Calculated properties

When Ni2V4O9 (No. 9) is calculated with hybrid DFT (HSE06), the maximum local magnetic moment is 1.67 μ_B, the saturation magnetisation μ_0M_s is 0.16 T and the FM stabilisation energy against the most favourable competing order is -20 meV per magnetic atom.

We ran DFT (r2SCAN) on Ruddlesden-Popper Sr3Fe2O7 (remark: the magnetic order is undecided) and found that its maximum local magnetic moment is 3.18 μ_B, its saturation magnetisation μ_0M_s is 0.62 T, its absolute value of the spin polarization at EF is 55 % and its FM stabilisation energy against the most favourable competing order is 0.0 meV per magnetic atom. Experiment gives Sr3Fe2O7 (I4/mmm) an ordered moment of 3.58 μB (for Fe, give or take 0.11, the in-plane moment of an elliptical helix, smaller along c, at 10 K, by neutron diffraction, on a single crystal).

When Sr3GaWO7 (I4mm) is calculated with r²SCAN+U, the maximum local magnetic moment is 0.35 μ_B, the saturation magnetisation μ_0M_s is 0.00 T and the FM stabilisation energy against the most favourable competing order is -203 meV per magnetic atom.

We ran DFT (r2SCAN) on LuMoO4 (No. 15) and found that its maximum local magnetic moment is 0.46 μ_B, its saturation magnetisation μ_0M_s is 0.00 T and its FM stabilisation energy against the most favourable competing order is -3 meV per magnetic atom.

When MnSc4Se7 (No. 8) is calculated with DFT (r2SCAN), the maximum local magnetic moment is 4.36 μ_B, the saturation magnetisation μ_0M_s is 0.00 T and the FM stabilisation energy against the most favourable competing order is -7 meV per magnetic atom.

When CoAl2O4 (cobalt aluminate) (No. 227) is calculated with r²SCAN+U, the maximum local magnetic moment is 2.50 μ_B, the saturation magnetisation μ_0M_s is 0.00 T and the FM stabilisation energy against the most favourable competing order is -11 meV per magnetic atom. As measured, CoAl2O4 (Fd-3m) has an ordered moment of 1.9 μB (spinel, for Co, 3 K, neutron powder diffraction).

When MgTi4N2 (Cmcm) is calculated with DFT (r2SCAN) (remark: the magnetic order is undecided), the maximum local magnetic moment is 0.25 μ_B, the saturation magnetisation μ_0M_s is 0.00 T, the absolute value of the spin polarization at EF is 0.00 % and the FM stabilisation energy against the most favourable competing order is -4 meV per magnetic atom.

We ran DFT (r2SCAN) on Ca3CrSe5 (No. 193) and found that its maximum local magnetic moment is 2.83 μ_B, its saturation magnetisation μ_0M_s is 0.00 T, its absolute value of the spin polarization at EF is 0.00 % and its FM stabilisation energy against the most favourable competing order is -37 meV per magnetic atom.

We ran r²SCAN+rVV10 on V3Te4 (No. 12) (remark: the magnetic order is undecided) and found that its maximum local magnetic moment is 2.15 μ_B, its saturation magnetisation μ_0M_s is 0.00 T, its absolute value of the spin polarization at EF is 0.00 % and its FM stabilisation energy against the most favourable competing order is -3 meV per magnetic atom.

When GaMoF6 (R-3) is calculated with r²SCAN+U (remark: the magnetic order is undecided), the maximum local magnetic moment is 1.78 μ_B, the saturation magnetisation μ_0M_s is 0.34 T and the FM stabilisation energy against the most favourable competing order is 0.0 meV per magnetic atom.

We ran DFT (r2SCAN) on Cr2Pt2AlGe (No. 187) and found that its maximum local magnetic moment is 3.40 μ_B, its saturation magnetisation μ_0M_s is 0.00 T, its absolute value of the spin polarization at EF is 0.00 % and its FM stabilisation energy against the most favourable competing order is -208 meV per magnetic atom.

We ran DFT (r2SCAN) on Gd2CoSn6 (No. 65) and found that its maximum local magnetic moment is 7.16 μ_B, its saturation magnetisation μ_0M_s is 0.00 T, its absolute value of the spin polarization at EF is 0.00 % and its FM stabilisation energy against the most favourable competing order is -9 meV per magnetic atom.